Computed values

B2 AuZn by r²SCAN => volume per atom 16 Å³/atom; vs measured: volume 15.48 Å³/atom (diffraction)
BiSbTe₃ (space group Pmc2₁) by PBE+D3(BJ) => volume per atom 32 Å³/atom
Ba4HfZr3O12 (space group Im-3m) by PBE => hole eff. mass (directional harmonic avg.) 1.190 mₑ
rocksalt ZrN (space group Fm-3m) by PBEsol => electronic DOS in a window of about ±0.2 eV centered on the Fermi energy 0.328 states/eV per atom, Fermi velocity averaged over the Fermi surface 10.39 10⁵ m/s
GaAl₂As₃ (space group P3m1) by r2SCAN+rVV10 => volume per atom 23 Å³/atom
TiV3O8 (space group C2/m), +0.75% shear strain between [100] and [010] by MS2 => net magnetization 0.2 μB/atom
Ti2Ru4NiAl3 (space group P4mm) by PET-OMat-S (machine-learned potential) => C44 85.34 GPa
cubic Laves phase MgZn₂, -3% (001) biaxial strain, out-of-plane dimension fixed by revPBE => electronic DOS in a window of about ±0.2 eV centered on the Fermi energy 0.221 states/eV per atom
Cu3O2Se (space group P-6m2), at 2.5 GPa by PBEsol (remark: doubtful) => electronic DOS in a window of about ±0.4 eV centered on the Fermi energy 0.510 states/eV per atom
monoclinic HfO₂ (space group P2₁/c), (100)-plane biaxial strain: +3% by PBE => electron band mass 1.19 mₑ
Na4Br3Cl (space group Pm-3m), at 0.5 GPa by BLYP => electron band mass 0.35 mₑ
MoAg (space group Cmmm), +2.25% shear strain between [010] and [100] by r²SCAN (remark: without LO-TO splitting) => highest-frequency Γ mode without LO–TO splitting 204 cm-1